Calculated properties

GGA-PBEsol predicts that the rutile VO2 (100) surface in P4_2/mnm, No. 136 (film thickness 4.5 Å) has a work function φ of 5.41 eV. Measurements on VO2 (P21/c) find a work function of 4.81 eV.

DFT-LDA gives a (10-10) slab of La (~10 Å thick, outermost La replaced by Y) a work function φ of 3.52 eV.

vdW-DF-cx predicts that the orthorhombic FeCo4 (001) surface in Immm, No. 71 (film thickness 12.6 Å) has a work function φ of 4.11 eV.

DFT-LDA gives the tetragonal LaC2 (001) surface (film thickness 9.8 Å) a work function φ of 4.34 eV.

GGA-PBE gives a (001) slab of AuSn4 (~10 Å thick, outermost Sn replaced by Ga) a work function φ of 4.04 eV.

GGA-PBEsol predicts that the cubic Tl2WCl6 (111) surface in Fm-3m, No. 225 (film thickness 17.4 Å) has a work function φ of 4.55 eV.

AM05 gives the (100) surface of TaW in Cmmm (4.8 Å film) a work function φ of 3.69 eV.

r²SCAN predicts that a (001) slab of CaSi (~10 Å thick) has a work function φ of 3.51 eV.

PBE+D3(BJ) gives an isolated sheet of PbO-type FeTe (layer count 2) a work function φ of 4.32 eV. In experiments on FeTe (P4/nmm), the work function is 4.43 eV (film, 10 layers, (001) face, UPS).

r2SCAN+SOC gives the rhombohedral AgAl (11-20) surface in R-3m, No. 166 (film thickness 13.3 Å) a work function φ of 4.38 eV.

GGA-PBE gives an isolated sheet of trigonal TiSTe in P3m1, No. 156 (1-layer) (remark: doubtful) a work function φ of 5.28 eV.

GGA-PBEsol gives the orthorhombic HfZrNbN3 (010) surface in Imm2, No. 44 (film thickness 6.8 Å) a work function φ of 2.38 eV.

GGA-PBEsol predicts that a (010) film of CoFe (about 12 Å thick ({110} on the underlying cubic axes), with Mo for the outermost Fe) has a work function φ of 4.67 eV.

PW91 predicts that a (100) slab of LiAl3 (~10 Å thick) has a work function φ of 4.07 eV.

GGA-PBE gives the orthorhombic WPdSi (001) surface in Pnma, No. 62 (film thickness 7.5 Å) a work function φ of 4.59 eV.

vdW-DF-C09 predicts that the orthorhombic WRuO4 (010) surface in Cmmm, No. 65 (film thickness 10.3 Å) has a work function φ of 5.30 eV.

r²SCAN gives a (001) slab of ZnSnO3 (~12 Å thick, outermost O replaced by Se) (remark: doubtful) a work function φ of 4.87 eV.

GGA-PBEsol gives the (11-20) surface of KTiSe2 in R3m (5.6 Å film) a work function φ of 3.24 eV.

optB88-vdW gives the (11-20) surface of TaNbC in P3m1 (7.8 Å film) a work function φ of 3.85 eV.

DFT-LDA predicts that a (100) slab of CaBGeP (about 8 Å thick, orientation given in the ordered crystal's axes, with silicon in place of the outermost germanium) has a work function φ of 3.97 eV.

r²SCAN predicts that the orthorhombic TaPtAl2 (010) surface in Pmc2_1, No. 26 (film thickness 17.0 Å) has a work function φ of 4.12 eV.

r²SCAN gives the (100) surface of AuCuSn8 in C222 (12.9 Å film) a work function φ of 4.33 eV.

r²SCAN predicts that the (010) surface of Ni2GeSi in Pmc21 (17.2 Å film) has a work function φ of 4.40 eV.

RPBE gives the cubic K (111) surface in Im-3m, No. 229 (film thickness 13.6 Å) a work function φ of 2.13 eV. In the lab, K (Im-3m) shows a work function of 2.2 eV (approximate value, photoelectric).